DFT results

Formula & Symmetry & System & Functional & Remark & Result & observed \\
\hline
Pt$_7$Ni$_2$ & Fmmm & - & PBEsol & - & mean atomic volume 14.1 Å³/atom & - \\
C$_6$Br$_4$O$_6$Ru$_2$ & C2/m & - & r2SCAN+D3(BJ) & doubtful & hole eff. mass (directional harmonic avg.) 5.335 m_e & - \\
ZrTi7S8 & P-6m2 & - & MVS & doubtful: the average over energy may be far from the value at the Fermi level itself, and can even change the other way & density of states N(E) averaged over approximately E$_F$ ± 0.4 eV 0.248 states/eV per atom & - \\
YNaRbCsCl$_6$ & F-43m & -2.4% biaxial strain in the (001) plane & PBEsol & - & strain-induced change in total energy 6.539 meV/atom; mean in-plane normal stress in the tension-positive convention -1.443 GPa & - \\
Bi$_2$HgBa$_2$ & Ibam & - & SevenNet-l3i5 (machine-learned potential) & - & Hill shear modulus 3.44 GPa; VRH Young's modulus 9.85 GPa; Poisson's ratio (Hill) 0.431; longitudinal acoustic velocity (polycrystalline average) 1.987 km/s; S-wave velocity of the polycrystalline material 0.691 km/s; Debye temperature derived from elastic moduli 67.74 K & - \\
Fe$_4$SrBaO$_8$ & P-31m & - & PBEsol+DMFT & not the ground state & maximum dynamically screened moment of a d shell in the paramagnetic state 4.650 Bohr magnetons; max. instantaneous d moment 4.681 Bohr magnetons & - \\
CaSrS$_2$O$_8$ & R-3 & -1.6% uniaxial strain along [0001] & PBEsol & - & mean atomic volume 12.7 Å³/atom & - \\
Ca$_2$Cs$_2$PAs & I-4m2 & - & HSE06 & - & calculated E$_g$ 2.32 eV & - \\
Ni$_2$SrBa$_3$P$_2$O$_{12}$ & P-4m2 & - & AM05 & - & net spin moment 0.30 μB/atom & - \\
hexagonal ZrO & P-62m & at 10 GPa & HSE12s & - & density of states N(E) averaged over approximately E$_F$ ± 0.2 eV 0.018 states/eV per atom & - \\
delafossite CuYO$_2$ & R-3m & +1.2% biaxial strain in the (10-10) plane & PBEsol & - & strain-induced change in total energy 3.102 meV/atom; mean in-plane normal stress in the tension-positive convention 3.062 GPa & - \\
C$_{12}$H$_{30}$I$_4$N$_2$ & C2/m & at 6 GPa & WC & - & electron band mass 0.96 m_e & - \\
L12 Ga$_3$Sc & - & - & r2SCAN & - & mean atomic volume 16.9 Å³/atom & volume 17.17 Å³/atom (diffraction) \\
ordered Zn$_{0.5}$Mg$_{0.5}$Se & Cm & Cm order & HSE06 & - & energy relative to the Pmc21 ordering 1.837 meV/atom & - \\
ZnAg$_2$Cl$_4$ & Fmm2 & - & GFN1-xTB (tight binding) & - & mean atomic volume 28.7 Å³/atom & - \\
CuZn$_2$Y$_2$ & C2/m & on the lattice of La2Zn2Cu & HSE06 & - & density of states N(E) averaged over approximately E$_F$ ± 0.2 eV 0.573 states/eV per atom & - \\
CsCl-type CsBr & Pm-3m & - & r2SCAN & - & mean atomic volume 40.5 Å³/atom & - \\
Ga$_2$NbV$_2$ & P4/mbm & -0.8% uniaxial strain along [110] & r2SCAN & - & density of states N(E) averaged over approximately E$_F$ ± 0.2 eV 0.469 states/eV per atom; strain-induced change in total energy 0.727 meV/atom; longitudinal stress in uniaxial tension (+) or compression (−) -1.996 GPa & - \\
MgGeO3 & P4mm & - & r2SCAN+D3(BJ) & - & formation energy per atom -2.13 eV/atom & MgGeO3 (phase not stated): formation enthalpy -1208.3 kJ/mol (298 K) \\
PbGa$_2$PtSr & I4mm & at 10 GPa & MS0 & - & calculated E$_g$ 0.00 eV & - \\
LuCaNaF$_6$ & P3 & - & PBEsol & - & lowest zone-center optical phonon frequency (negative if imaginary) 73.10 cm-1 & - \\
SeS & P1 & +3% biaxial strain in the (001) plane & LDA & - & electron band mass 0.79 m_e & - \\
Pt$_7$Mo$_6$ & R-3m & - & HISS & - & calculated E$_g$ 0.00 eV & - \\
Ge2MgS2Te & P-3m1 & - & PBEsol & - & mean atomic volume 20.9 Å³/atom & - \\
CaRbSbBr$_6$ & P312 & - & HSE06 & - & calculated E$_g$ 3.89 eV & - \\
MgCdHgSe3 & C2221 & - & PET-MAD-S 1.6+D3(BJ) (machine-learned potential) & - & bulk elastic modulus 48 GPa & - \\
SrTiN2O8 & C2/c & - & PBEsol & - & calculated lowest direct band-gap energy E$_{dir}$ 2.229 eV & - \\
Ni$_2$Pt$_5$Co$_2$Ru & P2/m & - & r2SCAN & doubtful & formation energy per atom -0.09 eV/atom & - \\
fcc Ar & Fm-3m & - & rev-vdW-DF2 & - & mean atomic volume 36.5 Å³/atom & - \\
U$_3$Si & I4/mcm & - & PBEsol & - & density of states N(E) averaged over approximately E$_F$ ± 0.2 eV 2.097 states/eV per atom & - \\
TaHfSiGe & P2$_1$/m & - & PET-OMat-S (machine-learned potential) & - & bulk elastic modulus 147 GPa & - \\
TiCoSi & Pnma & at 8 GPa & LDA & - & density of states N(E) averaged over approximately E$_F$ ± 0.4 eV 0.745 states/eV per atom & - \\